DFT results

Q: What does r2SCAN give for Bi2WO6 (Pca21)?
A: The heat of formation is -1.84 eV/atom.
In the lab, it shows a formation enthalpy of -1441 kJ/mol (oxide-melt solution calorimetry).

Q: What does r2SCAN give for Ca4GaSn3 (Pmm2)?
A: The heat of formation is -0.72 eV/atom.

Q: What does r2SCAN+rVV10 give for PbFCl-type zirconium oxysulfide?
A: The heat of formation is -2.85 eV/atom.

Q: What does HSE06 give for monoclinic Ca4BiI5 (C2/m, monoclinic)?
A: The heat of formation is -1.61 eV/atom.

Q: What does PBEsol give for A15 Ti3Sb?
A: The heat of formation is -0.43 eV/atom.

Task: estimate the r2SCAN+rVV10 result for tetragonal ordered Mg0.25Hg0.25Zn0.5Se (I-42m, tetragonal).
Answer: heat of formation -0.82 eV/atom

Q: What does r2SCAN give for L12 YTl3?
A: The heat of formation is -0.30 eV/atom.

Q: What does r2SCAN give for tetragonal Mg2FeAlPO3 (P4/nmm, tetragonal)?
A: The heat of formation is -2.08 eV/atom.

Q: What does r2SCAN give for Cu23Sn6 (Fm-3m)?
A: The heat of formation is 0.06 eV/atom.

Task: estimate the HSE06 result for orthorhombic CaBi4O9 (Cmc21, orthorhombic).
Answer: heat of formation -1.23 eV/atom

Task: estimate the r2SCAN result for monoclinic SrCa3Cu (P21/m, monoclinic).
Answer: heat of formation 0.00 eV/atom

Task: estimate the r2SCAN0 result for Ruddlesden-Popper SrSm2Al2O7.
Answer: heat of formation -3.61 eV/atom

Q: What does r2SCAN give for ZrMn4Al8 (I4/mmm)?
A: The heat of formation is -0.34 eV/atom.

Q: What does HSE06 give for rhombohedral SrCa2(PO4)2 (R-3, rhombohedral)?
A: The heat of formation is -2.98 eV/atom.

Q: What does r2SCAN give for AgAlSiTe4 (I-4)?
A: The heat of formation is -0.29 eV/atom.

Q: What does r2SCAN+D4 give for rhombohedral La4Rh2Br3 (R-3m, rhombohedral)?
A: The heat of formation is -1.44 eV/atom.